First-principles data

compound; symmetry; method; result; measured
HgCd7Te8; F-43m; derived from DFT (r2SCAN); energy gap Eg of the r²SCAN calculation used as input to G₀W₀ 0.90 eV; -
In2Nb3S6; R32; PBEsol+DMFT at 600 K with a fixed double counting; magnetic-ion contribution to the states at the poorer edge of the DMFT gap (0 if there is no gap or a wide band sets it) 0.00 %; -
LiIrSn4; I4/mcm; DFT-r2SCAN; "rigidity modulus 56 GPa; modulus of elasticity 136 GPa"; -
Sc5 Se2(110) surface; C2/c, #15; DFT-r2SCAN; work function φ 2.79 eV; -
MoSi2-type Ti2Pd; -; DFT-r2SCAN; bulk modulus B0 152 GPa; -
Cd1 Gd1 Ni4; F-43m, #216; DFT-r2SCAN; bulk modulus B0 142 GPa; -
dihafnium silicide; I4/mcm, #140; DFT-r2SCAN; "orientationally averaged coefficient of linear thermal expansion αL at room temperature from fully quasiharmonic r²SCAN calculations 7.1 10⁻⁶/K; percentage of the positive CTE contribution offset by negative-Grüneisen modes at room temperature (r2SCAN) 0.00 %; r²SCAN coefficient of thermal expansion along the direction of lowest expansion at room temperature 5.2 10⁻⁶/K; maximum directional CTE α_max (r2SCAN, 300 K) 10.3 10⁻⁶/K"; -
Ti6PdHg; Pm-3; DFT-r2SCAN; atomic volume 16.7 A^3/atom; -
Mo2BC; Cmcm; DFT-r2SCAN; magnetic moment 0.00 Bohr magnetons per atom; -
Fe1 S6 Ti3; P-31c, #163; PBEsol+DMFT at 600 K with a fixed double counting; "magnetic-ion contribution to the states at the poorer edge of the DMFT gap (0 if there is no gap or a wide band sets it) 0.00 %; site-averaged persistent magnetic moment μ_Fe in DMFT 3.03 Bohr magnetons"; -
Ge4 Ti5; Pnma, #62; DFT-r2SCAN; "density ρ 6.12 g/cm³; energy relative to competing phases -22 meV atom⁻¹; E_coh per atom 5.06 eV atom⁻¹; Fermi-level density of states 0.52 per eV per atom"; -
Ge2 Pt1 Sm2; C2/m, #12; DFT-r2SCAN; "rigidity modulus 53 GPa; modulus of elasticity 133 GPa"; -
antifluorite disodium oxide; -; DFT-r2SCAN; magnetic moment 0.00 Bohr magnetons per atom; -
Cl6 Tl2 W1; I4/mmm, #139; DFT-r2SCAN; "density ρ 5.47 g/cm³; energy relative to competing phases -32 meV atom⁻¹; E_coh per atom 3.38 eV atom⁻¹"; -
O6 Sc2 W1; P42/mnm, #136; DFT-r2SCAN; calculated band gap 2.91 eV; -
Fe3Ir4; I4/mmm; DFT-r2SCAN; "spin-spiral energy gain over the lowest collinear state 0.0 meV per magnetic atom; departure from collinearity between the closest mutually rotated neighbouring moments in the spiral 0.00 °; spin-spiral rotation angle per unit length 0 ° per nm"; -
orthorhombic potassium rhodanide; -; diffusion Monte Carlo on cohesion (with LDA's fixed nodes); DMC atomization energy per atom 4.55 eV atom⁻¹; -
dugganite-type Pb3Zn3V2TeO14; -; DFT-r2SCAN; atomic volume 14.6 A^3/atom; volume 14.47 Å³/atom (293 K, diffraction)
Cu2GaBS4; I-4; DFT-r2SCAN; calculated band gap 2.20 eV; -
ThCu2Sn; P63/mmc; DFT-r2SCAN; "rigidity modulus 52 GPa; modulus of elasticity 134 GPa"; -
Co2 Mn1 Sn3; Cmmm, #65; DFT-r2SCAN; atomic volume 17.9 A^3/atom; -
Ga1 Ge1 Mn2; P4/mmm, #123; DFT-r2SCAN; "rigidity modulus 28 GPa; modulus of elasticity 76 GPa"; -
Mg6Al7; R-3m; DFT-r2SCAN; atomic volume 19.1 A^3/atom; -
double perovskite Ca2ScSbO6; -; DFT-r2SCAN; magnetic moment 0.00 Bohr magnetons per atom; -
Sc2Fe3Ir; R-3m; DFT-r2SCAN; atomic volume 15.3 A^3/atom; -
B3 In1 O9 Sr3; R-3, #148; DFT-r2SCAN; magnetic moment 0.00 Bohr magnetons per atom; -
Ga1 O6 Sc3; R-3, #148; DFT-HSE06; calculated band gap 6.26 eV; -
ordered KCd0.5Zn0.5F3; P4/mmm, #123; AFQMC on cohesion (against r2SCAN); AFQMC correction to E_coh -0.04 eV atom⁻¹; -
Al2 S2 Se1; I41md, #109; DFT-HSE06; calculated direct band gap 3.93 eV; -
Mo1 O6 Y3(21-31) surface; R-3, #148; r2SCAN+U; surface energy 1.43 J/m²; -
Bi1 Na1 O2(110) surface; C2/c, #15; DFT-r2SCAN; surface energy 0.37 J/m²; -
Fe5Al6; Immm; DFT-r2SCAN; magnetic moment 0.00 Bohr magnetons per atom; -